When trigonal CaV2As2 [P-3m1, no. 164] is calculated with PBE, the density of states N(E) averaged over approximately E_F ± 0.2 eV is 0.480 states/eV per atom.
When NiPt3Pd2Au2 [Fmm2] (+0.75% biaxial strain in the (010) plane) is calculated with PBE, the density of states N(E) averaged over approximately E_F ± 0.2 eV is 1.361 states/eV per atom, the electron spin polarization in an energy window around E_F is -43.32 %, the maximum atom-resolved spin moment is 0.846 μB, the elastic strain energy is 1.861 meV atom⁻¹ and the half-trace of the in-plane stress tensor (compression negative) is 2.291 GPa.
When cubic La3AlC [Pm-3m, no. 221] ((001) in-plane biaxial strain of +3%) is calculated with PBEsol, the density of states N(E) averaged over approximately E_F ± 0.2 eV is 0.784 states/eV per atom.
When SbGaP2 [P-4m2] is calculated with PBEsol+D3, the density of states N(E) averaged over approximately E_F ± 0.2 eV is 0.510 states/eV per atom and the Fermi-surface average of v_F is 5.627 10⁵ m/s.
Experiment gives unstrained SrMn2As2 (trigonal CaAl2Si2-type, P-3m1) an ordered moment of 3.6 μB (for Mn, neutron diffraction). We ran LDA on SrMn2As2 [P-3m1] (+2% biaxial strain in the (0001) plane) (remark: not the ground state) and found that its density of states N(E) averaged over approximately E_F ± 0.2 eV is 0.841 states/eV per atom, its electron spin polarization in an energy window around E_F is -9.54 % and its maximum atom-resolved spin moment is 2.289 μB.
Experiment gives W (Im-3m) a shear modulus of 157 GPa (polycrystal, 298 K), a Young's modulus of 400 GPa (bulk), a C11 of 523.27 GPa (bcc, single crystal, 300 K, adiabatic) and a C12 of 198 GPa (bcc). When W (wolfram) is calculated with PBE, the density of states N(E) averaged over approximately E_F ± 0.2 eV is 0.449 states/eV per atom, the Fermi-surface average of v_F is 7.851 10⁵ m/s, the Hill-averaged shear modulus G_H is 148.7 GPa, the Young's modulus (Voigt–Reuss–Hill average) is 383.6 GPa, the elastic constant C11 is 514.4 GPa and the elastic constant C12 is 199.8 GPa.
When cubic LiRuIn2 [Fm-3m, no. 225] is calculated with PBEsol, the density of states N(E) averaged over approximately E_F ± 0.2 eV is 0.491 states/eV per atom, the Fermi-surface average of v_F is 6.479 10⁵ m/s, the direction-averaged Drude plasma frequency is 6.016 eV and the directionally averaged resistivity–mean free path product is 9.734 10⁻¹⁶ Ω m².
When trigonal HfWN [P31m, no. 157] is calculated with LDA, the density of states N(E) averaged over approximately E_F ± 0.2 eV is 0.293 states/eV per atom.
We ran r2SCAN+D4 on L10 AuCu [P4/mmm, no. 123] ((001) in-plane biaxial strain of -2%) and found that its density of states N(E) averaged over approximately E_F ± 0.2 eV is 0.295 states/eV per atom and its Fermi-surface average of v_F is 11.38 10⁵ m/s.
When tetragonal HfTi2N3 [I4/mmm, no. 139] ((001) in-plane biaxial strain of +2.25%) is calculated with LDA, the density of states N(E) averaged over approximately E_F ± 0.2 eV is 0.408 states/eV per atom.
As measured, unstrained CoPd (alloy, Fm-3m) has an ordered moment of 2 μB (for Co, neutron diffuse scattering). We ran PBEsol on CoPd [R-3m] (+2% uniaxial strain along [0001]) and found that its density of states N(E) averaged over approximately E_F ± 0.2 eV is 1.103 states/eV per atom, its Fermi-surface average of v_F is 3.570 10⁵ m/s, its electron spin polarization in an energy window around E_F is -72.29 %, its maximum atom-resolved spin moment is 1.891 μB, its elastic strain energy is 4.958 meV atom⁻¹ and its uniaxial stress (+ tensile, − compressive) is 6.304 GPa.
We ran PBE on trigonal CoNi3Si2 [P-3m1, no. 164] (constrained to the RuNi3Si2 lattice) (remark: doubtful: the average over energy may be far from the value at the Fermi level itself, and can even change the other way) and found that its density of states N(E) averaged over approximately E_F ± 0.2 eV is 0.606 states/eV per atom.
When orthorhombic TiWRu2 [Pmma, no. 51] is calculated with PBE, the density of states N(E) averaged over approximately E_F ± 0.2 eV is 0.603 states/eV per atom.
When cubic ZrSi (zirconium monosilicide) [Fm-3m, no. 225] is calculated with LDA, the density of states N(E) averaged over approximately E_F ± 0.2 eV is 0.243 states/eV per atom, the Fermi-surface average of v_F is 4.598 10⁵ m/s, the relative energy E_rel (reference: Pnma structure) is 270.4 meV atom⁻¹, the Hill-averaged shear modulus G_H is 53.18 GPa, the Young's modulus (Voigt–Reuss–Hill average) is 140.1 GPa and the Voigt-Reuss-Hill Poisson ratio ν_VRH is 0.317.
When hexagonal Pd6GeSi2 [P-6, no. 174] is calculated with r2SCAN, the density of states N(E) averaged over approximately E_F ± 0.2 eV is 0.222 states/eV per atom.
We ran PBE on Au7GeSi [P3m1] and found that its density of states N(E) averaged over approximately E_F ± 0.2 eV is 0.315 states/eV per atom.
We ran rev-vdW-DF2 on trigonal TaSi3C2Ge2 [P3m1, no. 156] and found that its density of states N(E) averaged over approximately E_F ± 0.2 eV is 0.410 states/eV per atom.
When B2 AgZn is calculated with rVV10, the density of states N(E) averaged over approximately E_F ± 0.2 eV is 0.258 states/eV per atom and the Fermi-surface average of v_F is 13.85 10⁵ m/s.
When a nanosheet of CdSiSeTe2 (in-plane uniaxial ε = +0.5%, ⊥ shortest lattice translation) is calculated with WC (remark: doubtful), the density of states N(E) averaged over approximately E_F ± 0.2 eV is 0.370 states/eV per atom.
When Ti2AlN MAX phase is calculated with r2SCAN, the density of states N(E) averaged over approximately E_F ± 0.2 eV is 0.444 states/eV per atom.
We ran optB88-vdW on orthorhombic Ni3Cu3Sn2 [Pmm2, no. 25] and found that its density of states N(E) averaged over approximately E_F ± 0.2 eV is 0.555 states/eV per atom.
When tetragonal CuO2 (copper dioxide) [P4_2/mnm, no. 136] is calculated with PBE, the density of states N(E) averaged over approximately E_F ± 0.2 eV is 1.009 states/eV per atom and the relative energy E_rel (reference: Cmcm structure) is -46.54 meV atom⁻¹.
When tetragonal Li2BiAsO6 [P4/m, no. 83] is calculated with LDA (remark: doubtful), the density of states N(E) averaged over approximately E_F ± 0.2 eV is 0.074 states/eV per atom.
In the lab, MnS (α, Fm-3m) shows an ordered moment of 5 μB (for Mn, 4.2 K). When hexagonal MnS (manganese monosulfide) [P6_3/mmc, no. 194] is calculated with WC (remark: not the ground state), the density of states N(E) averaged over approximately E_F ± 0.2 eV is 0.701 states/eV per atom, the Fermi-surface average of v_F is 3.378 10⁵ m/s, the electron spin polarization in an energy window around E_F is 15.60 % and the maximum atom-resolved spin moment is 3.928 μB.